Calculated properties

Calculations on Mg17Zn9NiO27 (R3m) with DFT (r2SCAN) yield a cell volume per atom of 9 Å3/atom.
Calculations on MnPd$_{7}$As$_{2}$ (I4/mmm) with DFT (r2SCAN) yield a cell volume per atom of 16 Å3/atom.
With r2SCAN+rVV10, we obtain for Tl$_{2}$PbSiTe$_{4}$ (I$\bar{4}$2m) a cell volume per atom of 33 Å3/atom.
Calculations on Hf$_{3}$Zn$_{4}$Ga$_{4}$ (Immm) with DFT (r2SCAN) yield a cell volume per atom of 16 Å3/atom.
Calculations on Fe8Al (R-3) with DFT (r2SCAN) yield a cell volume per atom of 12 Å3/atom.
Calculations on ZnMn2WO6 (R3) with DFT (r2SCAN) yield a cell volume per atom of 11 Å3/atom.
Calculations on Pb$_{27}$Ti$_{2}$IrO$_{33}$ (P1) with r2SCAN+rVV10 yield a cell volume per atom of 18 Å3/atom.
With DFT (r2SCAN), we obtain for AgGaOS (P2$_{1}$/c) a cell volume per atom of 18 Å3/atom.
Calculations on geikielite (MgTiO$_{3}$) (R$\bar{3}$) (spin-unpolarized) with r2SCAN+rVV10 yield a cell volume per atom of 10 Å3/atom. Experiment gives MgTiO3 (R-3) a volume of 10.25 Å³/atom (diffraction).
With DFT (r2SCAN), we obtain for β-Al2TiO5 (Cmcm) a cell volume per atom of 10 Å3/atom.
With r2SCAN+rVV10, we obtain for Sr2ScRuO6 (C2/m) a cell volume per atom of 13 Å3/atom.
With optB86b-vdW, we obtain for Tl$_{2}$SiS$_{3}$ (P$\bar{1}$) a cell volume per atom of 26 Å3/atom.